| Compound | Symmetry | Case | Functional | Calculated band gap [eV] | lab value |
|---|---|---|---|---|---|
| B1 strontium monoselenide | - | (110)-oriented surface, 8.8 Å film | PBE0@PBE | 3.47 | bulk SrSe (NaCl type, Fm-3m): optical gap 3.73 eV (300 K, absorption edge) |
| silicon(IV) oxide | #82 | - | PBE0@PBE | 8.22 | SiO2 (quartz, P3121): band gap 9.0 eV (approximate) |
| AlAsGaIn2N3 | #6 | - | DFT-LDA | 0.00 | - |
| spinel cadmium thiochromite | - | - | HSE | 1.82 | optical gap 1.6 eV (spinel, 300 K, approximate) |
| vacancy-ordered double perovskite rubidium hexachlorostannate(IV) | #225 | - | GW (G0W0@PBE) | 5.01 | optical gap 4.42 eV (powder, diffuse reflectance) |
| wurtzite aluminium arsenide | #186 | - | HSE06@PBE | 2.38 | AlAs (zincblende, F-43m): band gap 2.15 eV (300 K, indirect, excitonic gap, photoluminescence) |
| ordered Hf1.5Ti0.5SiC3 | #157 | - | DFT-LDA | 0.52 | - |
| zinc-blende Si0.5Ge0.5 | #216 | (110)-oriented surface, 7.9 Å film, hydrogen-capped | PW91 | 1.26 | Si0.5Ge0.5 (alloy, amorphous): optical gap 1.43 eV (film, hydrogenated a-Si,Ge:H, about 50 at.% Ge, magnetron sputtered, Tauc plot) |
| barium germanide BaGe5 | #74 | (110)-oriented surface, 6.3 Å film | rSCAN | 0.00 | - |
| GeMg6SiSn | #44 | (100)-oriented surface, 9.2 Å film | HSE | 0.88 | - |
| CdHg2Te3 | - | (010) film, about 14 Å thick ({110} on the underlying cubic axes), with Se for the outermost Te | HSE | 1.04 | - |
| BeGeP4SnZn | #82 | (100)-oriented surface, 13.5 Å film | HSE | 0.50 | - |
| fergusonite YNbO4 | C2/c | (010) surface, 10.9 Å film | HSE06@PBE | 5.53 | bulk YNbO4 (monoclinic fergusonite, C2/c): band gap 4.56 eV (powder, 300 K, diffuse reflectance) |
| ordered AlP0.2As0.6Sb0.2 | #160 | (11-20)-oriented surface, 4.0 Å film | DFT-LDA | 1.77 | - |
| ordered Sn0.2Ge0.8Se0.4Te0.6 | #8 | - | rSCAN | 0.19 | - |
| HfTi2SnO8 | Imm2 | - | r²SCAN | 2.34 | - |
| zinc(II) chloride | #166 | freestanding sheet, 2 layers | PBE+D3(BJ) | 4.39 | - |
| ordered Si1.5Ge0.5CO2 | #5 | freestanding sheet, 2 layers | HSE06@PBE | 2.98 | - |
| ordered In0.5Ga0.5Se0.5Te0.5 | #156 | freestanding sheet, 1 layer | HSE06@PBE | 1.03 | - |
| intermetallic IrNi2Au | #47 | (110)-oriented surface, 4.3 Å film | DFT-LDA | 0.00 | - |
| intermetallic LaAg2Mg | #225 | - | r²SCAN | 0.00 | - |
| diniobium pentoxide | #59 | (010)-oriented surface, 6.4 Å film | GGA-PBEsol | 1.79 | bulk Nb2O5 (phase not stated): band gap 3.48 eV |
| ordered Hf0.5Zr0.25Ti0.25S0.5Se1.5 | #8 | - | HSEsol | 0.50 | - |
| Ti3Ag | P63/mmc | (0001) surface, 9.6 Å film | GGA-PBEsol | 0.00 | - |